First-principles data

Mg2Sc6BO in Fm-3m was studied in HSE06 (remark: without LO-TO splitting), where its ω_max(Γ) equals 500 cm-1. Within PBEsol, Sn2GeSi in Pmm2 is found to have a ΔEf of 0.1 eV/atom. Bi3SbS3Te3 in Pm (-0.8% uniaxial strain along [010]) was studied in r²SCAN+D3(BJ), where its cell length a equals 7.219 angstrom, its b-axis length equals 4.123 angstrom, its c equals 10.37 angstrom, its density equals 6.806 g/cc, its avg. NN distance rNN equals 2.895 angstrom and its minimum first-shell distance around Sb equals 2.686 angstrom. PdRuSc2 in P4/mmm was studied in optB88-vdW, where its ΔEf equals -0.9 eV/atom. CdLa3 in Pm-3m was studied in AM05, where its average volume per atom equals 31 Å³/atom. AgBaN2 in P4/mmm was studied in PBEsol, where its orientation-averaged ρλ product equals 10.02 10⁻¹⁶ Ω m², its ρλ perpendicular to the c-axis equals 8.583 10⁻¹⁶ Ω m², its ρλ along the c-axis equals 15.07 10⁻¹⁶ Ω m², its ν_VRH equals 0.347, its vL (polycrystal) equals 4.255 km s⁻¹ and its transverse wave speed cT in a polycrystalline solid equals 2.059 km s⁻¹. Within MACE-MPA-0 (machine-learned potential), V2B3 in Cmcm (ε_biax = -1% in the (001) plane) is found to have a lowest zone-center optical phonon frequency (negative if imaginary) of 178.3 cm-1. Within PBEsol, Au in R-3m is found to have a room-temperature resistivity of 3 uOhm cm. When Au (fcc, Fm-3m) is measured, the resistivity is 2.2 μΩ cm (300 K). Hg6S5Se in C222 was studied in PET-OMat-S+D3(BJ) (machine-learned potential), where its bulk elastic modulus equals 54 GPa. Al4PtNi in P2/m was studied in WC, where its calculated energy gap equals 0.0 eV. Within PET-OMat-S (machine-learned potential), SrIn3 in R-3m (remark: doubtful: it relaxed to a cell whose proportions differ from the given one's by over 8%) is found to have a G_VRH of 8.42 GPa, a Hill-averaged Young's modulus of 22.94 GPa, a c11 of 51.03 GPa, a c12 of 19.84 GPa, a c13 of 25.03 GPa and a c33 of 25.80 GPa. Within r²SCAN, VNi2Al2Ga in I4/mmm is found to have a ΔEf of -0.5 eV/atom. Within PBEsol on HSE06 bands + spin-orbit coupling, YSH in P-6m2 (-0.8% biaxial strain in the (11-20) plane) is found to have an isotropic average of the electron mobility at room temperature of 285.4 cm² V⁻¹ s⁻¹, a mean electron mobility in the plane of strain at room temperature of 261.7 cm² V⁻¹ s⁻¹, a 300 K electron mobility, perpendicular to the plane of strain of 332.8 cm² V⁻¹ s⁻¹, an orientation-averaged mobility of holes at room temperature of 354.6 cm² V⁻¹ s⁻¹, a μp (∥ strained plane, avg., 300 K) of 302.3 cm² V⁻¹ s⁻¹ and a 300 K hole mobility in the direction normal to the strained plane of 459.3 cm² V⁻¹ s⁻¹. Within TASK, IrCdNaH6 in F-43m (same cell size and shape as NaMgIrH6) is found to have a calculated lowest direct bandgap of 4.848 eV. Hg3Cd3Se5Te in P3m1 was studied in PET-MAD-S 1.6 (machine-learned potential), where its G_VRH equals 13.25 GPa, its Hill-averaged Young's modulus equals 36.23 GPa, its c11 equals 64.67 GPa, its c12 equals 38.52 GPa, its c13 equals 31.55 GPa and its c33 equals 75.69 GPa. Within PBEsol, CaBa2SeO6 in Fm-3m is found to have an average volume per atom of 14 Å³/atom. Within PET-OMat-S (machine-learned potential), BaSrInGaAl2 in Imm2 is found to have a bulk elastic modulus of 30 GPa. Within r²SCAN, Hf2CrIn in P4/mmm (+1.6% uniaxial strain along [100]) is found to have a c of 6.808 angstrom, a density of 11.41 g/cc, an avg. NN distance rNN of 2.854 angstrom, a minimum first-shell distance around Cr of 2.787 angstrom, a longest Cr–X distance (X = first-shell neighbor) of 2.787 angstrom and an average strain perpendicular to the loading direction of -0.553 %. SnCdPAs in I2_12_12_1 (ε_biax = -1% in the (100) plane) was studied in r²SCAN, where its lowest zone-center optical phonon frequency (negative if imaginary) equals 49.74 cm-1. Within RPA@r²SCAN, Na3HF2 in P-3m1 is found to have a ΔEf of -2.1 eV/atom. Within HSE06+BSE, MgGa2O4 (magnesium gallate) in Cmcm is found to have a n at 589 nm including e–h interaction of 1.962. When MgGa2O4 (spinel, Fd-3m) is measured, the refractive index is 1.869 (single crystal, at 800 nm, ellipsometry). Ba3WO6 (tribarium tungstate) in R-3 was studied in PBEsol, where its G_VRH equals 23.55 GPa, its Hill-averaged Young's modulus equals 64.94 GPa, its c11 equals 131.6 GPa, its c12 equals 67.93 GPa, its c13 equals 72.35 GPa and its c33 equals 116.1 GPa. Within MGGAC, CrB-type vanadium monoboride is found to have a calculated energy gap of 0.0 eV. Experimentally, it has a band gap of 0 eV (metallic, no gap). RbKSc2S4 in P-6m2 was studied in HSE06+BSE, where its ground-state direct-exciton binding energy equals 0.591 eV, its lowest dipole-allowed exciton energy equals 3.044 eV and its n at 589 nm including e–h interaction equals 2.628. Te3SeO8 in Pm was studied in r²SCAN+D3(BJ), where its effective mass of electrons equals 0.93 m₀. FrSr2F5 in I4/mmm was studied in PBEsol, where its lowest zone-center optical phonon frequency (negative if imaginary) equals -38.98 cm-1, its orientationally averaged electronic relative permittivity εr,∞ equals 2.351, its static refractive index n(0) averaged over directions equals 1.533 and its birefringence Δn (ne − no) equals -0.032. Within LDA, Cd2GeSe4 in I-42m (+2.4% (001) biaxial strain, out-of-plane dimension fixed) is found to have a calculated lowest direct bandgap of 1.236 eV. Within PBEsol, Si7C in Pmm2 is found to have a ΔEf of 0.1 eV/atom. Within SevenNet-0 (machine-learned potential), ScGa2AsS3 in Cm is found to have a lowest zone-center optical phonon frequency (negative if imaginary) of 46.50 cm-1. Mo2SnC in P-6m2 was studied in PBEsol, where its average volume per atom equals 14 Å³/atom. Within PBEsol, BiIn2LaTe4 in P2/m is found to have a G_VRH of 17.46 GPa, a Hill-averaged Young's modulus of 44.22 GPa, a ν_VRH of 0.266, a vL (polycrystal) of 2.868 km s⁻¹, a transverse wave speed cT in a polycrystalline solid of 1.619 km s⁻¹ and an elastic-constant Debye temperature TD of 165.7 K. Within r²SCAN, alpha-iron disilicide is found to have an average volume per atom of 12 Å³/atom. In experiments on FeSi2 (P4/mmm), the volume is 12.88 Å³/atom (diffraction).